Computed values

| Compound | Space group | System | Theory | Remark | Result | expt. |
|---|---|---|---|---|---|---|
| ilmenite-type magnesium metastannate | - | (11-20)-oriented surface, 10.5 Å film | r²SCAN+D3(BJ) | - | ionization energy 7.06 eV | - |
| Li2ZnSi3 | No. 156 | (11-20)-oriented surface, 6.1 Å film | PBE | - | average nearest-neighbor distance 2.501 Å; slab thickness d between the centres of the outermost atoms 4.466 Å; smallest interatomic separation 2.339 Å | - |
| Mg6P3BrCl2 | R32 | - | revPBE | - | harmonic average of the effective mass of holes over crystal directions 0.670 m0 | - |
| ordered Sn0.5Ge0.5O2 | No. 30 | neutral O vacancy (next to 1 Ge and 2 Sn), 24-atom cell | r2SCAN | - | mean radial displacement of the defect's first coordination shell (positive outward) -0.071 Å; displacement d_max of the most displaced host atom 0.377 Å | - |
| LiBiSn2O6 | No. 146 | Pb incorporated on the Bi sublattice, 1 in 4 | PBE | - | a-axis lattice constant 5.475 Å; cell length c 16.25 Å; average distance from the dopant site to its 3 nearest neighbors 2.323 Å; lattice volume change on a per-atom basis -0.247 % | - |
| matlockite PbFCl | - | (100)-oriented surface, 6.1 Å film | RPBE | - | EA 2.84 eV | - |
| TaMo3S6Se2 | Pm | - | PBE+D3(BJ) | - | ΔHf -0.94 eV atom⁻¹ | - |
| MnP-type nickel monosilicide | No. 62 | (001)-oriented surface, 5.5 Å film | revPBE | - | WF 4.16 eV | NiSi (Pnma): work function 4.82 eV |
| gallium sesquioxide | No. 2 | - | PBE | - | a-axis lattice constant 3.088 Å; b 5.883 Å; cell length c 6.423 Å | - |
| ordered InAs0.4Sb0.6 | No. 119 | - | PET-OMAD-S (machine-learned potential) | - | incompressibility 46 GPa | - |
| c-boron nitride | - | (110)-oriented surface, 9.0 Å film | PBE | - | EA 4.35 eV | BN (cubic, F-43m): electron affinity -0.3 eV |
| CoCuSi2 | No. 31 | (100)-oriented surface, 3.4 Å film | SevenNet-0 (machine-learned potential) | - | surface energy σ 1.23 J/m² | - |
| K2SnGeSb2 | P3m1 | Bi substituting for Sn (site 1 of 2), 1 in 8 | r2SCAN | doubtful: the moment doesn't fit the electron count, so bands are partly filled on this k-mesh | total spin moment per cell 0.557 μ_B; maximum site-projected spin moment 0.053 μ_B | - |
| ordered Sc0.5Al0.5N | No. 12 | - | PBEsol | - | a-axis lattice constant 10.03 Å; b 3.024 Å; cell length c 5.265 Å | - |
| TaNb2CN2 | No. 71 | neutral C vacancy, 30-atom cell | optB88-vdW | - | near-Fermi-level density of states (DOS, window half-width ≈ 0.4 eV) 0.414 states/eV per atom | - |
| GST-124 | No. 160 | - | rev-vdW-DF2 | - | ΔHf -0.12 eV atom⁻¹ | GeSb2Te4 (layered tetradymite-like, R-3m): formation enthalpy -79.14 kJ/mol, or -0.1172 eV/atom (298 K, silver-saturated, extrapolated from 455-505 K, EMF of galvanic cells) |
| ordered W0.75Mo0.25O3 | No. 75 | - | PBE | - | a-axis lattice constant 5.309 Å; cell length c 8.050 Å | - |
| elemental silicon | No. 12 | neutral monovacancy (site 4 of 4), 48-atom cell | LDA | doubtful: the moment doesn't fit the electron count, so bands are partly filled on this k-mesh | total spin moment per cell 0.710 μ_B; maximum site-projected spin moment 0.110 μ_B | - |
| SnGe2N4 | No. 11 | - | PBEsol | doubtful | direction-averaged optical dielectric constant 5.680; isotropically averaged refractive index n(λ → ∞) 2.383 | - |
| ordered W0.5Mo0.5Si2 | No. 12 | (100)-oriented surface, 11.7 Å film | PBEsol | - | surface energy σ 2.72 J/m² | - |
| ZrTiSe3Te | No. 6 | nanosheet, 1 layer | PBE+D3(BJ) | doubtful | WF 5.04 eV | - |
| ordered Mg0.25Zn0.75O | No. 156 | neutral Mg self-interstitial, 32-atom cell | r2SCAN | doubtful: the cell, or its vacuum, may be too small for this result | displacement d_max of the most displaced host atom 1.601 Å | - |
| NbSnTe4 | No. 10 | Bi incorporated on the Sn sublattice, 1 in 4 | r²SCAN+D3(BJ)-ATM | - | near-Fermi-level density of states (DOS, window half-width ≈ 0.4 eV) 0.436 states/eV per atom | - |
| NiIr3 | Pm-3m | - | LDA | - | near-Fermi-level density of states (DOS, window half-width ≈ 0.4 eV) 1.460 states/eV per atom; spin polarisation of the electronic states near the Fermi level -1.97 %; maximum site-projected spin moment 0.563 μ_B | - |
| EuAg4Sb2 | No. 166 | Au incorporated on the Ag sublattice (6-fold site), 25% Au | PBE | - | a-axis lattice constant 4.747 Å; cell length c 24.84 Å; average distance from the dopant site to its 6 nearest neighbors 2.919 Å; lattice volume change on a per-atom basis 0.524 % | - |
| α-quartz GeO2 | P3221 | (0001) surface, 9.5 Å film | MACE-MPA-0+D3(BJ) (machine-learned potential) | - | surface energy σ 0.82 J/m² | - |
| GaAl5P6 | No. 21 | Si incorporated on the Al sublattice (site 3 of 3), 10% Si | PBE | - | a-axis lattice constant 5.512 Å; b 16.27 Å; cell length c 5.512 Å; average distance from the dopant site to its 4 nearest neighbors 2.309 Å; lattice volume change on a per-atom basis -1.236 % | - |
| Hf2SSe2Te | P3m1 | - | r²SCAN+D3(BJ) | doubtful | near-Fermi-level density of states (DOS, window half-width ≈ 0.4 eV) 0.123 states/eV per atom | - |
| BaMn2Sb2 | No. 139 | - | LDA | not the ground state | near-Fermi-level density of states (DOS, window half-width ≈ 0.2 eV) 1.077 states/eV per atom; spin polarisation of the electronic states near the Fermi level -25.67 %; maximum site-projected spin moment 3.115 μ_B | ordered moment 3.83 μB (for Mn, at 6 K, by neutron diffraction, on a single crystal) |
| HfZrSn2S8 | No. 6 | nanosheet, 1 layer | r²SCAN+D3(BJ) | - | ionization energy 6.94 eV | - |
| Chevrel-phase BaMo6S8 | - | Bi incorporated on the Mo sublattice, 16.7% Bi | LDA | - | near-Fermi-level density of states (DOS, window half-width ≈ 0.4 eV) 0.419 states/eV per atom | - |
| lutetium oxide fluoride | No. 166 | (0001)-oriented surface, 6.2 Å film | PBEsol+D3(BJ) | - | surface energy σ 1.55 J/m² | - |